With DFT (r2SCAN), we obtain for CuPt-ordered In$_{0.5}$Ga$_{0.5}$Sb (11$\bar{2}$0) (8.9 Å thin film) a theoretical direct gap E$_{g}$,dir of 1.125 eV. Experimentally, bulk In0.5Ga0.5Sb (alloy, F-43m) has a band gap of 0.43 eV.
Calculations on KTe (P63/mmc) with r²SCAN+rVV10 yield a theoretical direct gap E$_{g}$,dir of 0.940 eV.
Calculations on orthorhombic sodium acid fluoride (0 0 1) (Pnnm, #58) (10.3 Å thin film) with SCAN+rVV10 yield a theoretical direct gap E$_{g}$,dir of 7.423 eV.
With HISS, we obtain for a two-dimensional crystal of monoclinic ordered InTe$_{0.5}$Se$_{0.5}$ (Cm, #8) (1 layer thick) a theoretical direct gap E$_{g}$,dir of 2.745 eV and a hole eff. mass (directional harmonic avg.) of 0.655 m_e.
Calculations on a (11$\bar{2}$0)-oriented slab of Li$_{2}$TlAsI$_{6}$ (≈11-Å-thick layer, indices in the ordered crystal's lattice basis) with HSE12 yield a theoretical direct gap E$_{g}$,dir of 2.545 eV.
With hybrid DFT (HSE06), we obtain for orthorhombic ordered Mg$_{0.5}$Zn$_{0.5}$O (1 0 0) (Pmmn, #59) (6.0 Å thin film) a theoretical direct gap E$_{g}$,dir of 2.480 eV. Measurements on Mg0.5Zn0.5O (alloy, P63mc) find a band gap of 4.5 eV (film).
Calculations on a two-dimensional crystal of monoclinic Sn$_{3}$S$_{4}$Se$_{2}$ (C2/m, #12) (2-layer slab) with rev-vdW-DF2 yield a theoretical direct gap E$_{g}$,dir of 0.791 eV.
With LAK, we obtain for orthorhombic Pb$_{3}$S$_{2}$Se (1 0 0) (Immm, #71) (4.2 Å thin film) a theoretical direct gap E$_{g}$,dir of 2.131 eV.
Calculations on a two-dimensional crystal of monoclinic GeSbSe (C2/m, #12) (2-layer slab) with HSEsol yield a theoretical direct gap E$_{g}$,dir of 1.307 eV.
Calculations on a (110)-oriented slab of Cd$_{2}$ZnSe$_{3}$ (approximately 8 Å in thickness, {21-30}-oriented in the parent hexagonal frame, sulfur in place of the outermost selenium) with vdW-DF2 yield a theoretical direct gap E$_{g}$,dir of 1.530 eV.
Calculations on the (100) surface of In3Al2N2P3 (Imm2) (7.5 Å film) with HSE12s yield a theoretical direct gap E$_{g}$,dir of 1.319 eV.
With HISS, we obtain for monoclinic LuSeO$_{3}$F (0 1 0) (P2$_{1}$/m, #11) (13.8 Å thin film) a theoretical direct gap E$_{g}$,dir of 6.126 eV.